PBE0 gives the point defect Y_i^0 in NbO4Y (space group P2/c, #13) (24-site supercell) a calculated largest Eg near the Fermi energy of 3.257 eV, a calculated highest occupied to lowest unoccupied eigenvalue gap of 1.066 eV, a net spin magnetization integrated over the cell of 1 μ_B and a largest local magnetic moment (spin contribution) of 0.330 μ_B. In the lab, undoped NbO4Y (C2/c) shows a band gap of 4.4 eV (transmittance). DFT-PBEsol predicts that a neutral Li interstitial in Al2AsP (space group P3m1) (36-atom cell) has a calculated largest Eg near the Fermi energy of 1.601 eV and a calculated highest occupied to lowest unoccupied eigenvalue gap of 0.000 eV. HSE03 predicts that the point defect Zn_Cd^0 (site 5 of 5) in Cd5SSe5Zn (space group Pm, #6) (24-site supercell) has a calculated largest Eg near the Fermi energy of 1.319 eV and a calculated highest occupied to lowest unoccupied eigenvalue gap of 1.319 eV. DFT-r2SCAN predicts that Pb substituting for In (next to 1 S and 3 Se) in a sheet of In2SSe2 (12.5% Pb) (remark: doubtful: the moment doesn't fit the electron count, so bands are partly filled on this k-mesh) has a calculated largest Eg near the Fermi energy of 0.260 eV and a calculated highest occupied to lowest unoccupied eigenvalue gap of 0.000 eV.